Computed values

At the DFT-r2SCAN level, the (110) surface of Ti2FePt (P4/mmm) (8.1 Å film) shows a calculated bandgap energy of 0.00 eV.
At the DFT-HSE06 level, the (100) surface of EuIr2Si2 (I4/mmm) (8.1 Å film) shows a calculated bandgap energy of 0.00 eV. When bulk EuIr2Si2 (I4/mmm) is measured, the band gap is 0 eV (a metal, no gap).